Simulation summary

compound	space group	system	method	computed smallest direct gap [eV]	measured
hexagonal Bi2InGaO6	P-6m2	fixed Y2InGaO6 cell	HSE06@PBE	3.221	-
cubic AlN	F-43m	-	PBE0@PBE	6.003	AlN (F-43m): smallest direct gap 5.93 eV (film, spectroscopic ellipsometry)
trigonal In2PAs	P3m1	-	GW (G0W0@PBE)	0.584	-
rhombohedral Li7TaO6	R3	biaxially strained by +0.5% in the (0001) plane	HSE06@PBE	6.520	-